Formula & Symmetry & System & measured & Theory & Remark & Result \\
\hline
KSb & P2$_1$/c & - & volume 37.95 Å³/atom (diffraction) & r²SCAN & - & V/N 39 Å³ per atom \\
ZrAg$_3$Si & I4mm & - & - & r²SCAN & - & magnetic moment 0.0 μB/atom \\
Li$_4$TaV$_2$Mo$_5$N$_{12}$ & P321 & double counting: following, bands: r2scan, kelvin: 600 & - & r²SCAN+DMFT at 600 K & - & magnetic-ion character at the poorer band edge in DMFT, set to 0 if gapless or if a wide band determines the gap 0.00 % \\
Cu$_2$BeO$_4$ & Fd$\bar{3}$m & - & - & r²SCAN & - & magnetic moment 0.6 μB/atom \\
Mn2ZnGaGe2 & P4mm & - & - & r²SCAN & - & magnetic moment 1.1 μB/atom \\
Sr$_2$ZnI$_6$ & C2/m & - & - & r²SCAN & - & ρ 4.02 g cm⁻³; E$_{compound}$ − E$_{competing}$ phases 15 meV/atom; energy of cohesion 2.93 eV/atom \\
Fe2CoNi & Fm-3m & (331) surface & - & r²SCAN & - & work function Φ 4.4 eV \\
dysprosium vanadate & P2$_1$/c & - & - & r²SCAN & - & ΔE$_f$ -3.2 eV/atom \\
YFe$_3$Co$_2$(20$\bar{2}$1) surface & P6/mmm & - & - & r²SCAN & - & γ$_{surf}$ 2.1 J/m^2 \\
Ag2InGe & P21/m & - & - & r²SCAN & - & ρ 8.22 g cm⁻³; E$_{compound}$ − E$_{competing}$ phases 34 meV/atom; energy of cohesion 3.01 eV/atom; total DOS at the Fermi energy 0.25 per eV per atom \\
ScHf3N5 & R-3m & - & - & r²SCAN & - & magnetic moment 0.0 μB/atom \\
ordered Rb$_{0.25}$K$_{0.75}$Si(210) surface & P$\bar{4}$3n & - & - & r²SCAN & - & γ$_{surf}$ 0.3 J/m^2 \\
Co$_3$In & P4/nmm & - & - & r²SCAN & - & ρ 8.34 g cm⁻³; E$_{compound}$ − E$_{competing}$ phases 35 meV/atom; energy of cohesion 4.11 eV/atom; total DOS at the Fermi energy 0.58 per eV per atom \\
BaCr$_2$S$_5$(111) surface & Fd$\bar{3}$m & - & - & r²SCAN & - & γ$_{surf}$ 0.3 J/m^2 \\
manganese(II) fluoride & R$\bar{3}$m & - & - & r²SCAN+U & the magnetic order is undecided & magnetic moment 0.6 μB/atom \\
MgGa$_2$GeO$_6$ & C2/c & - & - & r²SCAN & - & ΔE$_f$ -2.2 eV/atom \\